A two-dimensional structure of Ni₃FeI₄Br₄ was studied in DFT-LDA, where its density of states within about 0.4 eV of the Fermi level equals 0.814 states/eV per atom, its spin polarisation near the Fermi level equals -32.56 % and its largest spin moment on one atom equals 3.362 μB.
FeB-type zirconium monosilicide was studied in r2SCAN meta-GGA, where its lattice constant a equals 7.007 Å, its lattice constant b equals 3.794 Å and its lattice constant c equals 5.314 Å. Measurements on it find a = 6.993, b = 3.784, c = 5.3 Å (powder, Debye-Scherrer XRD, on the paper's own axes).